Task: estimate the DFT (LDA) result for trigonal K2Ge2CS (P3m1, #156).
Answer: volume 19.5 Å³ per atom

Q: What does MACE-MPA-0 (machine-learned potential) give for monoclinic Al8Cu3Co (C2, #5)?
A: The volume is 14.6 Å³ per atom.

Q: What does DFT (PBE) give for orthorhombic MoCrN2 (Pmm2, #25) (-1.5% biaxial strain in the (001) plane)?
A: The volume is 9.0 Å³ per atom.

Task: estimate the DFT (PBEsol) result for trigonal Zn6SeS2Te3 (P31m, #157) (-0.8% biaxial strain in the (0001) plane).
Answer: volume 23.7 Å³ per atom

Q: What does PET-OMAD-S (machine-learned potential) give for rhombohedral VTaLi2O6 (R3, #146)?
A: The volume is 9.9 Å³ per atom.

Q: What does DFT (PBE) give for B4N2AsP (P1) (+2% uniaxial strain along [001])?
A: The volume is 10.4 Å³ per atom.

Q: What does PET-MAD-S 1.6 (machine-learned potential) give for WMoO6 (P4212)?
A: The volume is 13.7 Å³ per atom.

Q: What does DFT (PBEsol) give for monoclinic Zn6Cd2S7Se (Cm, #8) (+0.75% biaxial strain in the (010) plane)?
A: The volume is 21.1 Å³ per atom.

Q: What does PBE+D3(BJ) give for monoclinic Bi2IBr (Cm, #8)?
A: The volume is 37.1 Å³ per atom.

Q: What does PET-OMat-S (machine-learned potential) give for tetragonal NbTiC2 (P4/mmm, #123)?
A: The volume is 10.9 Å³ per atom.

Q: What does DFT (PBE) give for Ti2NbTaSi4 (Pmmm)?
A: The volume is 15.3 Å³ per atom.

Experiment gives unstrained MgSiO3 (Pbca) a volume of 10.39 Å³/atom (diffraction).
Task: estimate the DFT (PBE) result for HT-clinoenstatite magnesium metasilicate (-0.5% uniaxial strain along [100]).
Answer: volume 11.1 Å³ per atom